{"formula": "CoPt2Ni3", "sg": "Cm, no. 8", "xc": "LDA", "electronic density of states near the Fermi level (within about 0.2 eV) [states/eV per atom]": 1.385, "spin polarization around the Fermi energy [%]": -69.02, "maximum local spin moment [μ_B]": 1.822}
{"formula": "ScNi2In", "sg": "Fm-3m", "xc": "TM", "electronic density of states near the Fermi level (within about 0.4 eV) [states/eV per atom]": 0.668}
{"formula": "MnGaGe", "sg": "P4/nmm, no. 129", "case": "Cu_Ga defect, site fraction 1/8", "xc": "HSE06", "electronic density of states near the Fermi level (within about 0.4 eV) [states/eV per atom]": 0.308, "spin polarization around the Fermi energy [%]": -25.31, "total spin magnetic moment of the cell [μ_B]": 25.92, "maximum local spin moment [μ_B]": 3.527}
{"formula": "BaSe2Mo2O11", "sg": "Cmc21, no. 36", "xc": "r2SCAN", "lattice parameter a [Å]": 15.89, "b lattice parameter [Å]": 7.976, "unit cell dimension c [Å]": 7.834, "measured": "a = 15.883, b = 7.887, c = 7.78 Å (single crystal, single-crystal diffraction, on the paper's own axes)"}